Simulation summary

AgLi2F3 [I4/mmm]
functional: DFT (PBE)
mean atomic volume: 12.2 Å^3/atom

BaMnSb2 [I4/mmm]
functional: DFT (PBEsol)
mean atomic volume: 28.8 Å^3/atom
measured: volume = 31.22 Å³/atom (diffraction)

ordered Hf$_{0.25}$Zr$_{0.5}$Ti$_{0.25}$O$_2$ [I$\bar{4}$2m]
functional: r2SCAN meta-GGA
mean atomic volume: 11.0 Å^3/atom

L12 PtAu3 [Pm-3m]
functional: MACE-MPA-0 (machine-learned potential)
mean atomic volume: 17.4 Å^3/atom

Ti$_3$AlC$_2$ MAX phase
functional: PET-OMat-S (machine-learned potential)
mean atomic volume: 12.8 Å^3/atom

PtNi$_3$Al$_4$ [Pm]
functional: AM05
mean atomic volume: 12.6 Å^3/atom

Zn2Ge [Fm-3m]
functional: DFT (PBEsol)
mean atomic volume: 17.5 Å^3/atom

MgY$_2$GeS$_6$ [P$\bar{6}$m2], 8 GPa
functional: DFT (PBEsol)
mean atomic volume: 20.7 Å^3/atom

MgCuZn$_2$O$_4$ [Cm]
functional: DFT (PBE)
mean atomic volume: 12.2 Å^3/atom

SrCuOS [Pm]
functional: DFT-LDA
mean atomic volume: 16.7 Å^3/atom

ordered KTa$_{0.5}$Nb$_{0.5}$O$_3$ [R3m], -1.5% (0001) biaxial strain
functional: DFT-LDA
mean atomic volume: 12.1 Å^3/atom

TiO$_2$ [P6$_2$22]
functional: DFT (PBEsol)
mean atomic volume: 19.7 Å^3/atom
measured: TiO2 (P42/mnm): volume = 10.38 Å³/atom (diffraction)

BaCu$_2$Se$_2$ [I4/mmm]
functional: DFT-LDA
mean atomic volume: 20.3 Å^3/atom
measured: volume = 21.52 Å³/atom (diffraction)

CdZrO$_3$ [R3c], -0.5% (10$\bar{1}$0) biaxial strain
functional: DFT (PBEsol)
mean atomic volume: 12.8 Å^3/atom

paraelectric hexagonal YMnO$_3$ [P6$_3$/mmc]
functional: DFT (PBE)
mean atomic volume: 12.7 Å^3/atom
measured: YMnO3 (P63cm): volume = 12.52 Å³/atom (200 K, diffraction)

B1 HfN
functional: RPBE+SOC
mean atomic volume: 11.9 Å^3/atom
measured: volume = 11.53 Å³/atom (diffraction)

bcc Fe [Im-3m]
functional: revPBE
mean atomic volume: 11.6 Å^3/atom
measured: volume = 11.64 Å³/atom (10 K, diffraction)

NaO [P-62m], -2.4% biaxial strain in the (11-20) plane
functional: DFT-LDA
mean atomic volume: 11.1 Å^3/atom
measured: unstrained NaO (P-62m): volume = 12.40 Å³/atom (diffraction)

C15 MgCu$_2$
functional: PET-OMAD-S (machine-learned potential)
mean atomic volume: 13.9 Å^3/atom
measured: volume = 14.42 Å³/atom (diffraction)

Ga2PAs [P3m1], -2% biaxial strain in the (10-10) plane
functional: PET-OMat-S (machine-learned potential)
mean atomic volume: 21.7 Å^3/atom

HfO$_2$ [P4$_2$/nmc], 2 GPa
functional: PET-MAD-S 1.6 (machine-learned potential)
mean atomic volume: 11.0 Å^3/atom
measured: HfO2 (P21/c) at ambient pressure: volume = 11.53 Å³/atom (diffraction)

Ag$_4$Cr$_3$CoO$_8$ [C2/m]
functional: PBE+U
mean atomic volume: 12.2 Å^3/atom

ordered Ge$_{1.5}$Si$_{1.5}$N$_4$ [Cc], 5 GPa
functional: DFT (PBE)
mean atomic volume: 11.4 Å^3/atom

RuIr$_2$Ni [P3m1]
functional: MACE-MPA-0 (machine-learned potential)
mean atomic volume: 13.6 Å^3/atom